First-principles data

With PBEsol, we obtain for BiSr$_2$ [I4/mmm] (lattice parameters set to Ca$_2$Bi values) a calculated VBM–CBM gap of 0.0 eV.
Calculations on Mg3Sb2 [P-3m1] (+2% uniaxial strain along [11-20], other dimensions held) with PBEsol yield a calculated VBM–CBM gap of 0.0 eV. Experiment gives unstrained Mg3Sb2 (P-3m1) a band gap of 0.82 eV (0 K).
Calculations on rutile MgF2 [P42/mnm] (-1% uniaxial strain along [001]) with PBEsol+D3 yield a calculated VBM–CBM gap of 6.8 eV. Measurements on unstrained MgF2 (P42/mnm) find a band gap of 12.2 eV.
With LDA, we obtain for Cd$_2$MgTe$_3$ [I-4m2] a calculated VBM–CBM gap of 1.0 eV.
Calculations on La3LuS4 [Pm-3m] with PBEsol yield a calculated VBM–CBM gap of 0.0 eV.
Calculations on KI [Fm-3m] with GW (G0W0@PBE) yield a calculated VBM–CBM gap of 6.2 eV. In experiments on it, the band gap is 6.34 eV (rock salt, mostly low-temperature values).
With WC+SOC, we obtain for CaPt5 [P6/mmm] a calculated VBM–CBM gap of 0.0 eV.
Calculations on rock salt CTa [Fm-3m] ((001)-plane biaxial strain: -0.8%) with r²SCAN yield a calculated VBM–CBM gap of 0.0 eV.
With LDA, we obtain for NiSi2 [Fm-3m] (at 8 GPa) a calculated VBM–CBM gap of 0.0 eV.
With vdW-DF2, we obtain for MoNb [P4/nmm] (periodic 4/4 multilayer) a calculated VBM–CBM gap of 0.0 eV.
With LDA, we obtain for NiAs-type CuSn (P = 6 GPa) a calculated VBM–CBM gap of 0.0 eV.
With PBE0@PBE, we obtain for zinc blende OZn (P = 1.5 GPa) a calculated VBM–CBM gap of 3.2 eV. In the lab, OZn (zinc blende, F-43m) at ambient pressure shows a band gap of 3.27 eV.
Calculations on ordered Mg$_{0.5}$Cd$_{0.5}$Te [R3m] with r²SCAN yield a calculated VBM–CBM gap of 1.9 eV.
Calculations on AlBNP [P3m1] (P = 2 GPa) with HSE06 yield a calculated VBM–CBM gap of 2.1 eV.
With PBE0@PBE, we obtain for Al$_2$GaP$_3$ [I-4m2] (+1.6% strain along [001], no Poisson relaxation) (remark: doubtful: the k-mesh, or the interpolation on it, may be too coarse) a calculated VBM–CBM gap of 2.9 eV.
Calculations on Cs2NaBiCl6 [Fm-3m] with r²SCAN+rVV10 yield a calculated VBM–CBM gap of 4.2 eV. Measurements on Cs2NaBiCl6 (Fm-3m) find an optical gap of 3.1 eV (powder, diffuse reflectance).
Calculations on CdHgMgS$_3$ [P3m1] with PBE0@PBE yield a calculated VBM–CBM gap of 2.4 eV.
Calculations on gray antimony (Sb) ((0001)-plane biaxial strain: -1%) with PBE yield a calculated VBM–CBM gap of 0.0 eV. Experiment gives unstrained Sb (amorphous) a band gap of 0.1 eV.
With HSE06, we obtain for wurtzite CdTe [P6$_3$mc] a calculated VBM–CBM gap of 1.6 eV. In experiments on CdTe (P63mc), the band gap is 1.47 eV (film, UV-Vis absorption).
Calculations on antifluorite Na$_2$Te (P = 6 GPa) with GW (G0W0@LDA) yield a calculated VBM–CBM gap of 4.0 eV.
Calculations on 2H-AlN with PBE+D3 yield a calculated VBM–CBM gap of 4.5 eV. When it is measured, the band gap is 6.28 eV (wurtzite, 300 K).
Calculations on chalcopyrite CuTlS2 [I-42d] with LDA yield a calculated VBM–CBM gap of 0.0 eV.
Calculations on B1 FRb with PBEsol yield a calculated VBM–CBM gap of 5.6 eV. In experiments on FRb (Fm-3m), the band gap is 10.3 eV (NaCl structure).
Calculations on Al$_2$InP$_3$ [Imm2] (lattice parameters set to GaAl$_2$P$_3$ values) with HSE06@PBE yield a calculated VBM–CBM gap of 2.1 eV.